According to HISS, the (10-11) surface of Sn4SbP2 [R-3m] (10.5 Å film) has an electron work function of 4.67 eV.

At the rev-vdW-DF2 level, a sheet of MoReS4 [C2/m] (2 layers) shows a density of states within about 0.2 eV of the Fermi energy of 0.420 states/eV per atom.

At the PBEsol level, RhZrMg [P4/nmm, #129] shows an elastic tensor component C33 of 98.76 GPa, an elastic tensor component C44 of 67.68 GPa, a Poisson's ratio (Voigt–Reuss–Hill average) of 0.244, a polycrystalline P-wave velocity of 4.905 km/s, a speed of sound (shear waves, polycrystal) of 2.855 km/s and a ΘD (elastic) of 360.8 K.

At the PBEsol level, Ag-site Pd (Pd(Ag)) in SnAgMg [I4/mmm, #139] (1 out of 10) shows a density of states within about 0.4 eV of the Fermi energy of 0.354 states/eV per atom.

At the rMS-RPBEl level, Mo-site In (In(Mo)) in MoTaS3Te [P2/m, #10] (1 out of 4) (remark: doubtful: it includes the strain energy of another functional's geometry) shows a substitution energy of 3.28 eV.

At the HISS level, a two-dimensional crystal of Bi2Sb2S3Te3 [P2/m, #10] (2 ML) shows a calculated lowest direct bandgap of 0.688 eV.

According to PBEsol, a (110)-oriented elpasolite FeNaCs2Cl6 surface (10.9-Å-thick slab) has a net magnetization of 0.50 Bohr magnetons per atom.

According to r²SCAN+SOC, Mg-site Li (Li(Mg)) in CuSc3Mg2 [P4/mmm, #123] (1 out of 8) has a density of states within about 0.4 eV of the Fermi energy of 0.868 states/eV per atom.

According to SevenNet-0 (machine-learned potential), a neutral Ca vacancy defect (v(Ca)) (site 2 of 2) in IrCa2Si [R3m, #160] (28 atoms per supercell, pure elements as reference) has a defect formation enthalpy ΔHf of 1.94 eV.

At the r2SCAN level, a (100)-oriented MnCuCs2Cl6 surface [I4/mmm, #139] (3.6-Å-thick slab) shows a net magnetization of 0.40 Bohr magnetons per atom.

At the PBEsol+DMFT level, Sn-site Mn (Mn(Sn)) in SnLa2CaN [P2/m, #10] (1 out of 6) shows a largest persistent d-electron local moment in the paramagnet of 3.926 Bohr magnetons and a largest equal-time local magnetic moment of any d shell of 3.973 Bohr magnetons.

According to r2SCAN, MoVO5 [P4/n, #85] has a density of states within about 0.4 eV of the Fermi energy of 0.099 states/eV per atom, an electron spin polarization in an energy window around EF of 42.48 % and a largest on-site spin moment of 0.871 Bohr magnetons. In the lab, MoVO5 (P4/n) shows an ordered moment of 0.41 μB (for V, 2 K, neutron powder diffraction).

At the MS-PBEl level, a (010)-oriented ZnFe5 surface [Cmmm, #65] (5.9-Å-thick slab) shows a net magnetization of 2.24 Bohr magnetons per atom.

At the optB86b-vdW level, a neutral Rh vacancy defect (v(Rh)) (5-fold site) in PdRh3Sr2Ge4 [P-4m2, #115] (30-atom supercell) shows a density of states within about 0.4 eV of the Fermi energy of 0.604 states/eV per atom.

According to SevenNet-0 (machine-learned potential), a neutral Ti-on-Ge antisite (Ti(Ge)) in Mo3Ti3Ge2Si [P31m, #157] (27 atoms per supercell, pure elements as reference) has a defect formation enthalpy ΔHf of 1.33 eV.

At the PBEsol+SOC level, Ti-site Mg (Mg(Ti)) in CoIrTiSi [F-43m, #216] (x_Mg = 25%) (remark: not the ground state) shows a net spin magnetic moment per cell of 5.945 Bohr magnetons, a largest on-site spin moment of 1.186 Bohr magnetons and a maximum absolute site-resolved orbital moment m_orb of 0.015 Bohr magnetons.